Computed values

Calculations on a neutral O-site vacancy (VO) in As1 O5 Ta1 in P21/c, #14 with r2SCAN meta-GGA yield a change in total supercell magnetisation on introducing a vacancy of 0.00 μ_B.

Calculations on Ni1 Sb3 Zr5 in P63/mcm, #193 with r2SCAN meta-GGA yield a G of 69 GPa and a Young's modulus of 174 GPa.

With r2SCANh, we obtain for Bi3 Hf1 O36 Ta11 Ti1 in P1, #1 a volume of 12 Å^3/atom.

With r2SCAN meta-GGA, we obtain for Hf2TiO6 in P21/c a G of 80 GPa and a Young's modulus of 211 GPa.

With HSE06 hybrid DFT, we obtain for Ba3 O1 Si1 in P63cm, #185 a calculated direct gap Eg^dir of 0.90 eV, a calculated electronic band gap Eg with SOC included of 0.84 eV, a mass per unit volume of 4.91 g/cm³ and a formation energy with respect to competing phases of 62 meV per atom. In experiments on Ba3 O1 Si1 (orthorhombic inverse perovskite, Pnma), the band gap is 0.62 eV (ceramic, 300 K, diffuse reflectance).

Calculations on the (100) facet of O6 Tl2 W1 in P21/c, #14 with r2SCAN meta-GGA yield an E_surf of 0.6 J/m^2.

With r2SCAN+rVV10, we obtain for K2B3C2N in C2 a heat of formation of -0.4 eV atom⁻¹.

With r2SCAN meta-GGA, we obtain for the (015) facet of Hf3 Ni4 Si4 in Immm, #71 (no spin) a work function φ of 4.3 eV.